Within DFT-PBEsol, orthorhombic Ni2CuSn [#40] (+2.4% (001) biaxial strain) is found to have an electronic density of states near the Fermi level (within about 0.2 eV) of 0.604 states/eV per atom, an E_strain of 11.85 meV per atom and a mean in-plane stress σ∥ (positive = tensile) of 6.141 GPa.
rhombohedral NaLiTa2O6 [#146] was studied in MACE-MPA-0 (machine-learned potential) (remark: without LO-TO splitting), where its maximum zone-center phonon frequency (no LO-TO splitting) equals 917 cm⁻¹.
Within DFT-HSE06, rhombohedral LaYSc2O6 [#155] is found to have a computed smallest direct gap of 5.614 eV.
Within DFT-PBE, wurtzite gallium(III) antimonide is found to have a V/N of 30.0 A^3/atom.
Within DFT-PBE, rhombohedral SrBiFeMnO6 [#146] (-4.5% [0001] uniaxial strain, lateral dimensions fixed) is found to have a nearest-neighbor distance averaged over all atoms of 2.032 angstrom, a shortest Mn nearest-neighbour distance of 1.909 angstrom and a maximum first-shell bond length around manganese of 1.936 angstrom.
Within DFT-PBE, tetragonal MgBa2Ca2Pd3O8 [#123] is found to have an electronic density of states near the Fermi level (within about 0.4 eV) of 0.303 states/eV per atom.
rorisite (CaFCl) [P4/nmm] was studied in PET-MAD-S 1.6+D3(BJ) (machine-learned potential), where its V/N equals 16.8 A^3/atom. As measured, it has a volume of 17.23 Å³/atom (diffraction).
Within DFT-PBE, tetragonal RuWO5 [#107] is found to have an electronic density of states near the Fermi level (within about 0.2 eV) of 0.718 states/eV per atom and a maximum spin magnetic moment on a single atom of 0.028 μB.
Within MACE-MPA-0 (machine-learned potential), trigonal CoCuNi [#156] is found to have a bulk modulus of 172 GPa.
monoclinic La2GeSiO7 [#8] was studied in WC (remark: doubtful), where its hole eff. mass (directional harmonic avg.) equals 1.465 m0.
Within MACE-MPA-0 (machine-learned potential), Mg3Sb2P4 [P-43m] (+1.2% biaxial strain in the (001) plane) (remark: without LO-TO splitting) is found to have a maximum zone-center phonon frequency (no LO-TO splitting) of 256 cm⁻¹.
Within DFT (LDA), trigonal ordered AlP0.5As0.5 [#156] (+2.4% (0001) biaxial strain) is found to have an E_strain of 13.31 meV per atom and a mean in-plane stress σ∥ (positive = tensile) of 4.059 GPa.